Calculated properties

chalcopyrite CuAlS2 by PBEsol -> atomic volume 18.1 Å³/atom [experiment: volume = 18.38 Å³/atom (diffraction)]
ZrTiTe4 in C2/m, uniaxial strain ε = +2.4% along [100] by r²SCAN+D3(BJ) (remark: without LO-TO splitting) -> highest phonon wavenumber at q = 0 (without LO–TO splitting) 244 1/cm
Ga8PAs3Sb4 in R3m by PBEsol -> formation energy -0.19 eV per atom
KInO2 in P63/mmc by optPBE-vdW -> Hill shear modulus 46.98 GPa, VRH Young's modulus 119.7 GPa, elastic tensor component C11 170.4 GPa, elastic tensor component C12 67.78 GPa, elastic tensor component C13 41.27 GPa
CdSn2As2 in R-3m by PBEsol -> elastic tensor component C33 81.91 GPa, elastic tensor component C44 23.44 GPa, Poisson's ratio (Voigt–Reuss–Hill average) 0.306, longitudinal wave speed c_L in a polycrystal 3.655 km/s, S-wave velocity of the polycrystalline material 1.932 km/s, Debye characteristic temperature from elastic data 223.0 K
AgCuSb2 in Amm2 by HSE06 -> computed VBM–CBM gap 0.00 eV
Mg3Zn3S5Se in P3m1 by PET-OMAD-S (machine-learned potential) -> formation energy -1.08 eV per atom
α-ThSi2-type LaSi2 in I41/amd by PBEsol (remark: without LO-TO splitting) -> highest phonon wavenumber at q = 0 (without LO–TO splitting) 420 1/cm
Pb3Sn2S2Se3 in R3m, (11-20)-plane biaxial strain: -1% by r2SCAN -> atomic volume 27.3 Å³/atom
RuPt in P4/nmm by MS1 -> computed VBM–CBM gap 0.00 eV
Cs2GeP2 in Ibam by PBEsol+D3 -> atomic volume 32.2 Å³/atom
Ti4ZrC4 in I4/m by HSE06 -> atomic volume 11.8 Å³/atom
BiAsTe2S in P2/m by rVV10 (remark: doubtful: the gap is so narrow that the bands may be crossed or inverted) -> computed minimum vertical band gap 0.080 eV
Ac4N2O3 in C2/m by MACE-MPA-0 (machine-learned potential) -> formation energy -2.34 eV per atom
Ba2BN2Cl in R-3m by LDA -> formation energy -1.84 eV per atom
Ba2AuAs in Fm-3m by PBEsol+D3(BJ) (remark: without LO-TO splitting) -> highest phonon wavenumber at q = 0 (without LO–TO splitting) 119 1/cm
PNO2F6 in C2/m, P = 2 GPa by HSE06+D3 -> atomic volume 11.2 Å³/atom
SnSi3O8 in P2/m by PET-OMAD-S (machine-learned potential) -> bulk modulus 259 GPa
CdO in R3m by r2SCAN (remark: without LO-TO splitting) -> highest phonon wavenumber at q = 0 (without LO–TO splitting) 465 1/cm [experiment: CdO (rocksalt, Fm-3m): highest zone-centre phonon = 262 cm⁻¹ (infrared measurements)]
Sr2Cu in Pnnm by HISS -> computed VBM–CBM gap 0.00 eV
Na2Ni3Se4 in Fmmm by HSE06 -> conduction-band effective mass 0.53 mₑ
Ta2GaC in R3m by PET-MAD-S 1.6 (machine-learned potential) -> bulk modulus 170 GPa
HfZrSe3Te in P3m1, -1.5% uniaxial strain along [1-100] by HSE06+D3(BJ) -> lowest Γ-point phonon frequency excluding acoustic modes (imaginary reported as negative) 29.65 1/cm
Ba2MgCrO6 in I4/mmm, constrained to the Sr2MgCrO6 lattice by M06-SX -> computed VBM–CBM gap 1.88 eV